Computed values

* La2SiGe (space group Pmn21): SevenNet-l3i5 (machine-learned potential) volume per atom 26.5 Å3/atom
* MnKP (space group P4/nmm, tetragonal): PET-OMat-S (machine-learned potential) (remark: not the ground state) volume per atom 25.8 Å3/atom; vs lab value: volume = 22.77 Å³/atom (diffraction)
* beta-NaS (space group P6_3/mmc, hexagonal): r²SCAN conduction-band effective mass 0.52 m₀
* wurtzite H4NF, ε_biax = +1% in the (0001) plane: LDA static dielectric constant κ 3.9
* tetragonal TiPbO3 (space group P4mm, tetragonal): GGA-PBE (remark: doubtful: it relaxed to a cell whose proportions differ from the given one's by over 8%) volume per atom 14.1 Å3/atom; vs lab value: volume = 12.62 Å³/atom (298 K, diffraction)
* LiAg5F6 (space group P-3m1, trigonal), ε_biax = -3% in the (0001) plane: GGA-PBE volume per atom 13.3 Å3/atom
* Sb2Te3, sheet, -1.5% biaxial strain in its plane: GGA-PBEsol lowest q = 0 optical phonon frequency ν_opt (minus sign if imaginary) 48.50 cm⁻¹
* NbReS4, sheet: r²SCAN E_vac − E_CBM 4.45 eV
* rock salt YSb: r²SCAN density of states N(E) averaged over approximately EF ± 0.2 eV 0.110 states/eV per atom, Voigt–Reuss–Hill shear modulus 39.78 GPa, polycrystalline Young's modulus (Hill) 98.76 GPa, c11 151.5 GPa, c12 19.69 GPa, c44 28.03 GPa
* ordered In0.25Al0.75P (space group Pm, monoclinic), pressure: 0.5 GPa: PBE+D4 calculated Eg 1.62 eV
* FeSi-type RuSi: MACE-MPA-0 (machine-learned potential) volume per atom 13.2 Å3/atom
* AlSiGeTaO8 (space group I-4m2, tetragonal), ε_biax = +0.5% in the (001) plane: r²SCAN volume per atom 10.1 Å3/atom